First-principles data

| Compound | Space group | System | Functional | Remark | Result | measured |
|---|---|---|---|---|---|---|
| 4H-GeC | P6_3mc | (0001) plane strained biaxially by -2% | GW (G₀W₀@PBE) | - | calculated band-gap energy 2.72 eV | - |
| Mo3WS8 | Imm2 | (010) plane strained biaxially by -2% | r2SCAN+D3(BJ) | - | E_strain 14.16 meV atom⁻¹; direction-averaged in-plane stress σip (positive for tension) -6.371 GPa | - |
| SnPtS3Se | - | freestanding sheet | GGA-PBE | doubtful | electron affinity (EA) 4.99 eV | - |
| WCrO6 | - | sheet | GGA-PBE | - | heat of formation -1.77 eV atom⁻¹ | - |
| cubic BaTiO3 | Pm-3m | -3.6% strain along [110], no Poisson relaxation | r²SCAN | doubtful | reciprocal of the direction-averaged inverse hole effective mass 0.597 m₀ | - |
| InGa3O6 | Cm | at 6 gigapascals | PBE+D3(BJ) | - | effective mass of electrons 0.22 m₀ | - |
| W4S3Se2Te3 | Pm | - | r2SCAN+rVV10 | - | cell parameter a 5.975 Å; length of lattice vector b 3.307 Å; lattice parameter c 14.01 Å; calculated density 8.232 g/cm3; mean nearest-neighbor separation 2.539 Å; β (conventional cell) 91.20 ° | - |
| Nb2Ni2GeSi3 | Pm | - | GGA-PBE | - | average distance from the Nb site to its 12 nearest neighbors 2.830 Å | - |
| KLaTi2O6 | Amm2 | +2.4% shear deformation between [001] and [100] | r2SCAN+rVV10 | doubtful | reciprocal of the direction-averaged inverse hole effective mass 1.270 m₀ | - |
| Mg2GeSiN4 | Pc | - | PET-OMAD-S (machine-learned potential) | without LO-TO splitting | top zone-centre optical mode 861 cm⁻¹ | - |
| AgCl | Cmcm | in the unit cell of InCl | rev-vdW-DF2 | - | mean nearest-neighbor separation 2.552 Å; average distance from the Ag site to its 5 nearest neighbors 3.003 Å | - |
| CdZn4S5 | P3m1 | (0001) plane strained biaxially by +2% | r²SCAN | - | effective mass of electrons 0.21 m₀ | - |
| Ba2ZrTiO6 | P4/mmm | - | DFT-LDA | - | calculated lowest direct band-gap energy E_dir 1.897 eV | - |
| SiSn | R-3m | (11-20) plane strained biaxially by -1% | GGA-PBEsol | - | average volume per atom 26.5 Å^3/atom | - |
| GeSiCSn | R3m | - | rev-vdW-DF2 | - | electronic density of states near the Fermi level (within about 0.2 eV) 0.374 states/eV per atom; average band velocity magnitude at EF 8.065 10⁵ m/s | - |
| Sn3GeSi2N8 | Imm2 | (010) plane strained biaxially by -1.6% | GGA-PBEsol | - | reciprocal of the direction-averaged inverse hole effective mass 0.807 m₀; E_strain 8.937 meV atom⁻¹; direction-averaged in-plane stress σip (positive for tension) -7.967 GPa | - |
| NaBiHf2O6 | P4mm | - | MACE-MPA-0+D3(BJ) (machine-learned potential) | - | heat of formation -2.86 eV atom⁻¹ | - |
| Ba5CoCr4O14 | P-3m1 | - | PBE+U | - | average volume per atom 14.6 Å^3/atom | - |
| LiPbTiH6 | I-4m2 | - | GGA-PBE | doubtful: the average over energy may be far from the value at the Fermi level itself, and can even change the other way | electronic density of states near the Fermi level (within about 0.4 eV) 0.328 states/eV per atom; spin polarization around the Fermi energy 46.30 % | - |
| TiSiC2 | R3m | +1.6% strain along [0001], no Poisson relaxation | r2SCAN+D3(BJ)-ATM | - | lowest Γ-point phonon frequency excluding acoustic modes (imaginary reported as negative) 178.5 cm⁻¹ | - |
| rhombohedral LiNbO3 | R3c | at 3 gigapascals | GGA-PBE | without LO-TO splitting | top zone-centre optical mode 865 cm⁻¹ | LiNbO3 (R-3) at ambient pressure: highest zone-centre phonon 738 cm⁻¹ (powder, Raman scattering) |
| In2PAs | R3m | +2.4% biaxial strain in (11-20), no Poisson relaxation | GGA-PBE | - | mean nearest-neighbor separation 2.648 Å; shortest In nearest-neighbour distance 2.633 Å; longest In–neighbour distance in the first coordination sphere 2.730 Å | - |
| YScInN3 | P3m1 | - | mBJ | - | calculated band-gap energy 2.04 eV | - |
| rocksalt LiBr | - | - | GLLB-SC | - | effective mass of electrons 0.37 m₀ | - |
| Te | C2/m | at 1 GPa | GGA-PBEsol | - | volume change -1.871 % | - |
| BN | - | freestanding sheet, +2.4% in-plane biaxial strain | r²SCAN | - | ionization energy 6.13 eV | - |
| NiMnSb | I-4m2 | - | GGA-PBEsol | not the ground state | heat of formation 0.01 eV atom⁻¹ | - |
| Fe2NiV6O18 | P-1 | - | PBE+U | - | heat of formation -2.14 eV atom⁻¹ | - |
| MoC | F-43m | - | PET-MAD-S 1.6 (machine-learned potential) | - | average volume per atom 12.8 Å^3/atom | - |
| W3SnS6Se2 | Pm | (001) plane strained biaxially by +2% | GFN1-xTB (tight binding) | - | electronic density of states near the Fermi level (within about 0.4 eV) 0.176 states/eV per atom | - |
| defect chalcopyrite ZnGa2S4 | I-4 | -2% biaxial strain in the (001) plane | GGA-PBE | - | reciprocal of the direction-averaged inverse hole effective mass 0.440 m₀; E_strain 3.912 meV atom⁻¹; direction-averaged in-plane stress σip (positive for tension) -1.443 GPa | - |
| HfTa2 | Fd-3m | - | GGA-PBE | doubtful | D(EF) 2.364 states/eV per atom | - |